DFT results

We ran r2SCAN meta-GGA on cubic Cr$_4$CdCoO$_8$ (No. 216) (remark: not the ground state) and found that its formation energy is -2.10 eV/atom.

We ran DFT-LDA on Mn2ZrTiO6 (R3) (+0.75% biaxial strain in the (0001) plane) and found that its volume is 10.9 Å³/atom.

When cubic AgBePt$_2$ (No. 225) is calculated with SevenNet-0 (machine-learned potential), the lowest optical phonon at the zone centre (negative if imaginary) is 76.71 cm⁻¹.

When tetragonal Sn$_3$Au (No. 139) is calculated with GGA-PBEsol, the volume is 23.6 Å³/atom.

When trigonal In$_3$NP$_2$ (No. 156) is calculated with GGA-PBEsol (remark: doubtful), the elastic constant C44 is 27.55 GPa, the Poisson's ratio (Hill average) is 0.350, the Vickers hardness (empirical estimate) is 3.881 GPa, the longitudinal speed of sound in a polycrystal is 4.578 km/s, the transverse speed of sound in a polycrystal is 2.200 km/s and the elastic Debye temperature is 263.2 K.

When Au2ScGaS4 (P-3m1) is calculated with r2SCAN+D3(BJ), the bulk modulus is 78 GPa.

We ran CHGNet 0.3.0 (machine-learned potential) on gold and found that its bulk modulus is 107 GPa. Measurements on Au (Fm-3m) find a bulk modulus of 173.2 GPa (fcc, 293 K).

We ran DFT-LDA on Fe4STe3 (I4mm) (at 3 GPa) and found that its density of states within about 0.2 eV of the Fermi level is 0.928 states/eV per atom, its spin polarisation near the Fermi level is -17.89 % and its largest spin moment on one atom is 1.697 μB.

We ran GGA-PBE on tetragonal WHf$_4$N$_5$ (No. 139) and found that its volume is 11.4 Å³/atom.

When Li6O2ClBr (P4/mmm) (+3.6% uniaxial strain along [001]) is calculated with GGA-PBE (remark: without LO-TO splitting), the highest zone-center phonon is 528 cm-1.

When C15 Laves phase Pd$_2$Ba is calculated with GGA-PBE (remark: doubtful), the density of states within about 0.2 eV of the Fermi level is 0.198 states/eV per atom.

When trigonal InYN$_2$ (No. 164) is calculated with PET-OMat-S (machine-learned potential), the shear modulus (Hill average) is 93.16 GPa, the Young's modulus (Hill average) is 232.8 GPa, the elastic constant C11 is 296.4 GPa, the elastic constant C12 is 93.12 GPa, the elastic constant C13 is 79.29 GPa and the elastic constant C33 is 296.7 GPa.

We ran DFT-LDA on phi-In$_2$Ag (+0.8% biaxial strain in the (001) plane) and found that its volume is 21.3 Å³/atom. In experiments on unstrained In2Ag (I4/mcm), the volume is 22.17 Å³/atom (diffraction).

We ran GGA-PBEsol on Ca3P2 (P-3m1) (+2% uniaxial strain along [11-20], other dimensions held) and found that its mean distance to the nearest neighbour is 2.873 Å, its shortest distance from Ca to its first shell of neighbours is 2.822 Å and its longest distance from Ca to its first shell of neighbours is 3.502 Å.

When Mn2SeTe (P-4m2) is calculated with PW91 (remark: not the ground state), the magnetic moment is 2.42 μB/atom.

We ran GGA-PBEsol on HfNb3Si4 (Pmmm) (at 8 GPa) and found that its lattice constant a is 3.552 Å, its lattice constant b is 4.540 Å, its lattice constant c is 7.492 Å, its density is 7.829 g/cm³, its mean distance to the nearest neighbour is 2.572 Å and its shortest distance from Si to its first shell of neighbours is 2.557 Å.